First-principles data

[r2SCAN] Mn5As3 [P63/mcm]: largest local moment = 3.91 Bohr magnetons, μ_0M_s = 0.37 T, magnitude of the spin polarization at the Fermi level = 10 %, energy by which FM order is favored over the best competing order = -118 meV per magnetic atom
[PBE] Nb₂VAu [Ama2, #40]: largest local moment = 0.80 Bohr magnetons, μ_0M_s = 0.19 T, magnitude of the spin polarization at the Fermi level = 36 %, energy by which FM order is favored over the best competing order = 20 meV per magnetic atom
[r2SCAN] Cs₂CoO₃ [C2/m, #12]: largest local moment = 2.72 Bohr magnetons, μ_0M_s = 0.00 T, energy by which FM order is favored over the best competing order = -145 meV per magnetic atom
[r2SCAN] CePd₂Al₃ [P6/mmm, #191]: largest local moment = 0.86 Bohr magnetons, μ_0M_s = 0.00 T, magnitude of the spin polarization at the Fermi level = 0.0 %, energy by which FM order is favored over the best competing order = -5.8 meV per magnetic atom [lab value: ordered moment = 0.47 μB (polycrystal, for Ce, neutron powder diffraction)]
[PBE] Cs₅GdS₄ [Cmc2₁, #36]: largest local moment = 6.90 Bohr magnetons, μ_0M_s = 0.18 T, energy by which FM order is favored over the best competing order = 0.0 meV per magnetic atom
[r2SCAN] V₂OSe₂ [I4/mmm, #139]: largest local moment = 1.27 Bohr magnetons, μ_0M_s = 0.00 T, magnitude of the spin polarization at the Fermi level = 0.0 %, energy by which FM order is favored over the best competing order = -36 meV per magnetic atom
[r2SCAN] CoPO₄ [Pnma, #62]: largest local moment = 2.91 Bohr magnetons, μ_0M_s = 0.00 T, energy by which FM order is favored over the best competing order = -29.5 meV per magnetic atom [lab value: ordered moment = 3.1 μB (for Co, neutron powder diffraction)]
[PBE] Np₄As₂Te [I4̄2d, #122]: largest local moment = 3.91 Bohr magnetons, μ_0M_s = 1.27 T, magnitude of the spin polarization at the Fermi level = 70 %, energy by which FM order is favored over the best competing order = 47 meV per magnetic atom
[r2SCAN] HfCo₄Si₂ [P4₂/mnm, #136]: largest local moment = 1.46 Bohr magnetons, μ_0M_s = 0.73 T, magnitude of the spin polarization at the Fermi level = 22 %, energy by which FM order is favored over the best competing order = 16 meV per magnetic atom
[r2SCAN] Sr2NiRhO6 [P1]: largest local moment = 1.56 Bohr magnetons, μ_0M_s = 0.00 T, energy by which FM order is favored over the best competing order = -9.1 meV per magnetic atom
[r2SCAN+U] Ni₂(BO₃)(NO₃) [R32, #155]: largest local moment = 1.66 Bohr magnetons, μ_0M_s = 0.00 T, energy by which FM order is favored over the best competing order = -10 meV per magnetic atom
[r2SCAN+U] Ti₂TcO₆ [P4₂/mnm, #136]: largest local moment = 1.66 Bohr magnetons, μ_0M_s = 0.00 T, energy by which FM order is favored over the best competing order = -18 meV per magnetic atom